Simulation summary

ordered Pt₃Te₁.₅Se₀.₅ (No. 146) by rev-vdW-DF2 → volume 20.8 Å³ per atom
AgCuO2 (C2/m) by DFT (r2SCAN) → volume 12.0 Å³ per atom [expt.: AgCuO2 (R-3m): volume = 12.39 Å³/atom (diffraction)]
ordered In₀.₂₅Ga₀.₂₅Al₀.₅As₀.₂₅P₀.₂₅Sb₀.₅ (No. 1) by hybrid DFT (HSE06) → volume 26.5 Å³ per atom
NbPd2 (Immm), at 6 GPa by TM → volume 15.0 Å³ per atom
Ca₂CdWO₆ (No. 87), at 6 GPa by PET-MAD-S 1.6 (machine-learned potential) → volume 12.3 Å³ per atom
Ba₂CdSb₂ (No. 36) by DFT (r2SCAN) → volume 38.5 Å³ per atom
CuCd₂GaS₄ (No. 82) by HSE12s → volume 22.0 Å³ per atom
aluminum antimonide (No. 136) by SCAN+rVV10 → volume 30.7 Å³ per atom [expt.: AlSb (F-43m): volume = 28.86 Å³/atom (diffraction)]
aluminum nitride (No. 216) by PET-OMat-S (machine-learned potential) → volume 10.7 Å³ per atom [expt.: AlN (P63mc): volume = 10.43 Å³/atom (diffraction)]
Sn₂TiSe₄Te₂ (No. 12), at 1.5 GPa by r²SCAN+D3(BJ) → volume 25.6 Å³ per atom
LiPbP (No. 129) by DFT-PBEsol → volume 19.9 Å³ per atom
In3Al3P5Sb (P3m1) by MS-B86bl → volume 24.7 Å³ per atom
Ba4Tl3InBiAs3 (Cm) by MACE-MPA-0+D3(BJ) (machine-learned potential) → volume 34.5 Å³ per atom
ordered Ga₂CS₀.₅Se₀.₅ (No. 82) by HSE12s → volume 16.3 Å³ per atom
Hf4SnPbAs6 (I-42m) by DFT (LDA) → volume 19.6 Å³ per atom
CsAg2F3 (Immm) by DFT (r2SCAN) → volume 19.0 Å³ per atom
Cs₂YbCl₄ (No. 139) by N12 → volume 34.7 Å³ per atom
CdSn₂Br₆ (No. 12) by DFT (LDA) → volume 28.2 Å³ per atom
SrTa2Si2C (P4/mmm) by hybrid DFT (HSE06) → volume 17.7 Å³ per atom
InSbSe₃ (No. 8) by rVV10 → volume 27.3 Å³ per atom
A15 Nb₃Au, +3% biaxial strain in the (111) plane by r²SCAN+SOC → volume 18.1 Å³ per atom [expt.: unstrained Nb3Au (Pm-3n): volume = 17.66 Å³/atom (diffraction)]
BaSr₂Ca₃Mg₆ (No. 12) by SevenNet-0 (machine-learned potential) → volume 34.8 Å³ per atom
AuPS2 (Pm) by rev-vdW-DF2 → volume 22.2 Å³ per atom
RbSnP (No. 156) by DFT (r2SCAN) → volume 31.7 Å³ per atom